ordered MoS0.75Te1.25 [P1, No. 1]; r²SCAN+rVV10; calculated widest band gap in the vicinity of the Fermi level: 0.364 eV; calculated gap between the highest occupied and lowest unoccupied levels: 0.364 eV
perovskite barium tin oxide, Hf at the Sn position, substituted fraction x = 1/8; mBEEF; calculated widest band gap in the vicinity of the Fermi level: 2.239 eV; calculated gap between the highest occupied and lowest unoccupied levels: 2.239 eV; vs experiment: undoped BaSnO3 (perovskite, Pm-3m): band gap = 3.1 eV
AlGaIn4N6 [R3, No. 146], C at the N position (next to 4 In), substituted fraction x = 1/12; DFT (r2SCAN); calculated widest band gap in the vicinity of the Fermi level: 0.221 eV; calculated gap between the highest occupied and lowest unoccupied levels: 0.000 eV
Hg4Se2Te3Zn [Imm2, No. 44], neutral vacancy on the Te sublattice (site 1 of 3), 30-atom host supercell; HSEsol; calculated widest band gap in the vicinity of the Fermi level: 0.779 eV; calculated gap between the highest occupied and lowest unoccupied levels: 0.779 eV
BaCuLaS3 [Pnma, No. 62]; AM05; calculated widest band gap in the vicinity of the Fermi level: 1.041 eV; calculated gap between the highest occupied and lowest unoccupied levels: 1.041 eV
As2BaO8Ti [P-3, No. 147]; AM05; calculated widest band gap in the vicinity of the Fermi level: 2.933 eV; calculated gap between the highest occupied and lowest unoccupied levels: 2.933 eV
MgS4TeZn4 [R3m, No. 160], Sb at the S position (site 3 of 4), substituted fraction x = 1/16; hybrid DFT (HSE06) (remark: doubtful: the run may have ended in a false, metastable or unconverged electronic or spin state); calculated widest band gap in the vicinity of the Fermi level: 1.375 eV; net spin magnetisation per cell: 0.000 μB; maximum site-projected spin moment: 0.135 μB
N2H3I3 [P21/m], neutral I vacancy (site 2 of 3), 32-atom cell; HISS; calculated widest band gap in the vicinity of the Fermi level: 1.877 eV; calculated gap between the highest occupied and lowest unoccupied levels: 1.877 eV; net spin magnetisation per cell: 1 μB; maximum site-projected spin moment: 0.694 μB
Cs2HfBrI5 [I4mm], Cl substituting for Br, 1 in 4; r²SCAN+rVV10; calculated widest band gap in the vicinity of the Fermi level: 2.494 eV; calculated gap between the highest occupied and lowest unoccupied levels: 2.494 eV
SbSBr [Pnma], neutral Sb-on-S antisite, 24-atom cell; HSE06+D3(BJ); calculated widest band gap in the vicinity of the Fermi level: 1.386 eV; calculated gap between the highest occupied and lowest unoccupied levels: 0.000 eV; vs experiment: undoped SbSBr (Pnma): band gap = 2.22 eV
Cd2MnO6Sb [C2/m, No. 12]; r²SCAN+rVV10 (remark: not the ground state); calculated widest band gap in the vicinity of the Fermi level: 0.862 eV; calculated gap between the highest occupied and lowest unoccupied levels: 0.862 eV
scandium sesquisulfide (Sc2S3) [Fddd, No. 70], Sb at the S position (site 2 of 2), substituted fraction x = 1/24; r²SCAN+D3(BJ); calculated widest band gap in the vicinity of the Fermi level: 0.260 eV; calculated gap between the highest occupied and lowest unoccupied levels: 0.260 eV; vs experiment: undoped Sc2S3 (Fddd): band gap = 2.8 eV